{"compound": "scandium monosulfide", "space_group": "P6_3/mmc, hexagonal", "experiment": "ScS (Fm-3m): formation enthalpy = -413 kJ/mol, or -2.14 eV/atom (powder, 298 K, mass-loss Knudsen effusion)", "method": "r²SCAN", "formation energy from the elements [eV per atom]": -2.06}
{"compound": "Sr2LaAlO5", "space_group": "Ima2", "method": "DD-r²SCANH with spin-orbit coupling", "excess of the smallest direct bandgap over the fundamental bandgap at the DD-r2SCANH level [eV]": 0.01}
{"compound": "Sb12B2O21", "space_group": "P1, triclinic", "method": "r²SCAN with independent particles and HSE06's gap", "high-frequency dielectric constant ε∞ in the independent-particle approximation": 4.18, "constringence": 19.0, "spread of the absorption onset energy E_onset between polarisations [eV]": 0.43, "photovoltaic efficiency limit for an absorber thickness of 500 nm [%]": 1.0, "α(589 nm) [per μm]": 0.00}
{"compound": "Si10O19", "space_group": "P1, triclinic", "method": "r²SCAN", "smallest vertical gap to the next band up among states near the conduction band edge [eV]": 0.57, "closest approach in energy of the top valence band to the next lower band around the VBM [eV]": 1.31, "magnitude of the exchange splitting of the conduction band edge [eV]": 0.00, "absolute VBM offset between spin channels [eV]": 0.00, "average effective mass of the heavier carrier [m_e]": 0.88, "electron–hole mass asymmetry (larger mean mass divided by smaller)": 1.03}
{"compound": "Cd2SBr2", "space_group": "R-3m, rhombohedral", "method": "HSE06+D3", "net spin moment [Bohr magnetons per atom]": 0.00}
{"compound": "braggite (PdPt3S4)", "method": "r²SCAN+rVV10", "formation energy from the elements [eV per atom]": -0.50}
{"compound": "Ga3AsS3", "space_group": "Pmn2_1, orthorhombic", "method": "r²SCAN", "mean atomic volume [Å^3/atom]": 22.4}
{"compound": "LiCuWSe4", "space_group": "I222, orthorhombic", "method": "r²SCAN+D4", "net spin moment [Bohr magnetons per atom]": 0.00}